compound  space group  case  measured  functional  E$_{vac}$ − E$_{F}$ [eV]
Co2Pd  P-3m1  (11-20) surface, 3.9 Å film  -  LDA  4.6
intermetallic TaW  -  (100) slab, thickness ~10 Å, Ti replacing the outermost Ta atoms  -  RPBE  3.6
CsCl-type LiPb(110) slab  -  7.6 Å thick film  -  PBEsol  4.0
titanium vanadium sulfide (TiVS$_{2}$)  Pmc2$_{1}$, no. 26  (010) face, 5.8 Å thick film  -  LDA  2.4
PbLi2Sn  Fm-3m  (110) surface, 9.9 Å film  -  r2SCAN+D3(BJ)  3.5
GeS2  -  In substituting for Ge in a sheet, 12.5% In  -  PBEsol  5.8
CoNi4Al5  P4/m  (110) surface, 13.7 Å film  -  PBE  4.3
silver cadmium antimonide (AgCdSb)  F-43m, no. 216  (110) face, 9.3 Å thick film  -  PBEsol  4.4
intermetallic ScCd$_{3}$  -  (0001) slab, thickness ~10 Å, Ag replacing the outermost Cd atoms  -  r2SCAN  3.8
TaS2  R-3m  sheet, 1 layer  TaS2 (P63/mmc): work function = 5.6 eV  PBE+D3(BJ)  5.1
barium strontium platinum antimonide (Ba$_{2}$SrPt$_{3}$Sb$_{3}$)  R32, no. 155  (10-10) face, 9.1 Å thick film  -  optB88-vdW  3.2
B2 NiAl  Pm-3m  (110) surface, 12.1 Å film  work function = 4.81 eV (CsCl structure (B2), (110) face, photoemission low-energy cutoff)  optB86b-vdW  4.9